SOGGA run on CsRbCu2SbP in P-3m1 finished: mean atomic volume = 28 Å^3/atom
WC run on CuPd3O in Pm-3m finished: mean atomic volume = 14 Å^3/atom
EAM (force field) run on Co2Ta in Fd-3m, -4.5% uniaxial strain along [111] finished: mean atomic volume = 13 Å^3/atom; vs experiment: unstrained Co2Ta (Fd-3m): volume 12.59 Å³/atom (diffraction)
MACE-MPA-0 (machine-learned potential) run on FePt3Ni12 in P4/mmm finished: mean atomic volume = 12 Å^3/atom